DFT results

Zn<sub>4</sub>Pr<sub>2</sub>AsSe<sub>3</sub>S<sub>2</sub> (R3m, no. 160) was studied in DFT (PBEsol) (remark: 4f moments left out), where its magnetization M equals 0.00 μ_B/atom.
MgK<sub>2</sub>Te<sub>2</sub> (Cmc2<sub>1</sub>, no. 36) was studied in DD-r2SCANH with spin-orbit coupling, where its smallest vertical gap relative to the band gap E<sub>g</sub>, both from DD-r2SCANH equals 0.00 eV.
Within DFT (r2SCAN), the (11-20) surface of AlMgPS (R3m, no. 160) is found to have a surface energy per unit area of 0.83 J/m2.
Within r2SCANh, Ga<sub>2</sub>GeS (I-42d, no. 122) is found to have an average volume per atom of 21.9 Å³ per atom.
Ge<sub>5</sub>Te<sub>6</sub> (Cc, no. 9) (temperature: 300) was studied in Boltzmann equation in PET-MAD, on a structure that the potential relaxed and DFT didn't, where its relative weight of the Wigner coherence term in κ<sub>lat</sub> at 300 K (BTE with an ML interatomic potential) equals 48.94 %, its 4ph share of the total scattering rate of heat-carrying phonons at 300 K (phonon BTE with an ML potential) equals 12.9 %, its MLIP-BTE mean free path Λ<sub>50</sub> at 50% thermal conductivity accumulation at 300 K equals 4.7 nm, its 300 K lattice thermal conductivity (LTC) along a from the Peierls–Boltzmann equation using a machine-learned potential equals 0.25 W/m·K, its κ<sub>ph</sub>,b (300 K, MLIP + BTE) equals 0.20 W/m·K and its lattice thermal conductivity κ<sub>L</sub> in the c direction at 300 K from the phonon BTE with a machine learning interatomic potential equals 0.25 W/m·K.
Within r2SCANh, beta-Zn<sub>3</sub>P<sub>2</sub>O<sub>8</sub> (P2<sub>1</sub>/c, no. 14) is found to have a calculated band gap of 5.04 eV.
PtCoO<sub>3</sub> (R-3, no. 148) was studied in r2SCAN+U, where its average volume per atom equals 10.8 Å³ per atom.
Within hybrid DFT (HSE06), Zr<sub>3</sub>OS<sub>5</sub> (Cm, no. 8) is found to have a HSE06 Fermi surface complexity factor for electrons of 2.5, a HSE06 electron effective mass along the lightest direction of 0.29 mₑ, a m<sub>e</sub>* (HSE06, heaviest direction) of 6.19 mₑ, a HSE06 minimum direct CB1–CB2 splitting near the CBM of 0.39 eV, an assured electron Fermi-surface complexity factor N<sub>v</sub>*K* at the HSE06 level of 2.5 and an assured DOS mass m<sub>d</sub>* for electrons from HSE06 of 1.38 mₑ.
Within DFT (r2SCAN), the (01-12) surface of Be<sub>3</sub>Ni<sub>2</sub>Si (P3m1, no. 156) (non-spin-polarized) is found to have a surface energy per unit area of 1.91 J/m2.
Within r2SCAN+D4, YCI (C2/m) is found to have an enthalpy of formation of -1.06 eV per atom.
ZrSnO4 (Pmmm) was studied in DFT (r2SCAN), where its theoretical density equals 6.06 g/cc and its cohesive energy (E<sub>coh</sub>) equals 6.15 eV per atom.
Ti<sub>3</sub>C<sub>2</sub>Se (P-3m1, no. 164) was studied in isotropic Eliashberg theory in r2SCAN, where its superconducting critical temperature T<sub>c</sub> (isotropic Migdal–Eliashberg, r2SCAN) equals 0.0 K.
InNb<sub>2</sub>N (P6<sub>3</sub>/mmc, no. 194) was studied in DFT (r2SCAN), where its bulk modulus K equals 163 GPa.
Sc<sub>2</sub>HgSe<sub>4</sub> (Fd-3m, no. 227) was studied in DFT (r2SCAN), where its elastic shear modulus equals 20 GPa and its E equals 55 GPa.
Within DFT (r2SCAN), NiH<sub>2</sub> (Fm-3m, no. 225) is found to have an average volume per atom of 5.4 Å³ per atom.
Within r2SCAN+U, VMnAgO<sub>5</sub> (Pbam, no. 55) is found to have a largest site-resolved magnetic moment of 2.63 μB, a magnetic polarization J of 0.00 T and a FM stabilisation energy against the most favourable competing order of -8 meV per magnetic atom.
Within r2SCAN+U, V<sub>2</sub>TiCrRbO<sub>8</sub> (P-1, no. 2) is found to have an enthalpy of formation of -2.64 eV per atom.
Within linear response in r2SCAN, Nb<sub>2</sub>BN (Cmcm, no. 63) (spin-orbit: if heavy) is found to have a λ<sub>e</sub>-ph of 0.58.
spinel Co<sub>3</sub>Se<sub>4</sub> (Fd-3m, no. 227) was studied in DFT (r2SCAN) (remark: the magnetic order is undecided), where its magnetization M equals 0.00 μ_B/atom.
Within r2SCAN, from the optical spectrum, ordered TiGe<sub>1.5</sub>Si<sub>0.5</sub> (Pmma, no. 51) is found to have a Drude plasma energy ħω_p of 2.97 eV.
Be<sub>4</sub>PtPdLi<sub>2</sub> (P4/mmm, no. 123) was studied in DFT (r2SCAN), where its enthalpy of formation equals -0.40 eV per atom.
MgZnO2 (Pna21) was studied in hybrid DFT (HSE06), where its calculated direct band gap equals 3.89 eV. In the lab, MgZnO2 (alloy, P63mc) shows a band gap of 4.5 eV (film).
PrBaKTeS<sub>2</sub> (Cmcm, no. 63) was studied in r2SCAN+rVV10 with independent particles and HSE06's gap, where its IPA optical dielectric constant equals 5.68, its theoretical maximum solar cell efficiency for a film 500 nm thick equals 19.9 % and its absorption coefficient at 589 nm equals 5.12 per μm.
The (20-21) surface of InSc<sub>2</sub>P (P6<sub>3</sub>/mmc, no. 194) was studied in DFT (r2SCAN), where its surface energy per unit area equals 0.97 J/m2.
Fe<sub>3</sub>Ti (Fm-3m, no. 225) was studied in DFT (r2SCAN), where its largest site-resolved magnetic moment equals 2.70 μB, its magnetic polarization J equals 1.27 T and its modulus of the electron spin polarization P(E<sub>F</sub>) equals 50 %.
Li<sub>2</sub>RbI<sub>2</sub>Br (Pmn2<sub>1</sub>, no. 31) was studied in r2SCAN+rVV10, where its magnetization M equals 0.00 μ_B/atom.
Within DFT (r2SCAN), Cs4BiSb3 (P21) is found to have a bulk modulus K of 11 GPa.
Within DFT (r2SCAN), La<sub>3</sub>Si<sub>6</sub>N<sub>11</sub> (P4bm, no. 100) is found to have an enthalpy of formation of -1.53 eV per atom.
Within DFT (r2SCAN), HfAl<sub>2</sub>O<sub>5</sub> (Cmcm, no. 63) (temperature: 300, carriers: holes, doping: 19) is found to have a μ<sub>h</sub> (AMSET, 300 K, second-best axis) of 10 cm²/Vs, a polar optical phonon (POP) fraction of intrinsic hole scattering at 300 K of 99 %, a 1/τ<sub>POP</sub> (holes, pure crystal, 300 K) of 105.9 per ps, a hole drift mobility μ computed using AMSET at a carrier density of 10¹⁹ cm⁻³ and 300 K of 15 cm²/Vs, an AMSET-predicted p-type electrical conductivity at a carrier density of 10¹⁹ cm⁻³ and T = 300 K of 24 S/cm and a doping-optimised p-type AMSET power factor along the most favourable axis at 300 K of 11.6 μW/(cm K²).
Zn<sub>5</sub>Nd (P6/mmm, no. 191) was studied in DFT (r2SCAN), where its enthalpy of formation equals -0.35 eV per atom.
Within DFT (r2SCAN), SnScP<sub>2</sub> (R-3m, no. 166) is found to have an enthalpy of formation of -0.67 eV per atom.
AlOs<sub>3</sub>Sc<sub>2</sub> (P6<sub>3</sub>/mmc, no. 194) was studied in DFT (r2SCAN), where its average volume per atom equals 16.5 Å³ per atom.